Simulation summary

Q: What does r²SCAN give for As replacing P ($\mathrm{As_{P}}$) in AuBa$_2$P (R3m) (1 in 7)?
A: The lattice parameter along the a axis is 4.644 Å, the lattice parameter c is 23.82 Å, the average nearest-neighbor distance at the 6-coordinate dopant site is 3.228 Å and the relative change in volume per atom is 0.524 %.

Q: What does r²SCAN give for BrCs$_4$H$_3$ (Pmmm)?
A: The lattice parameter along the a axis is 4.677 Å, the b-axis length is 6.866 Å and the lattice parameter c is 9.518 Å.

Q: What does r²SCAN give for Sn substituting for In in ScZrIn (P63/mmc) (1 in 12)?
A: The lattice parameter along the a axis is 5.035 Å, the lattice parameter c is 6.147 Å and the relative change in volume per atom is -0.249 %.

Task: estimate the GGA-PBEsol result for KMnSb (P4/nmm) (remark: not the ground state).
Answer: lattice parameter along the a axis 4.533 Å, lattice parameter c 8.143 Å, ρ 4.284 g/cm3, mean nearest-neighbor separation 2.963 Å and minimum distance between any two atoms 2.707 Å
Experimentally, it has a = 4.629 Å (powder, 11 K, neutron diffraction).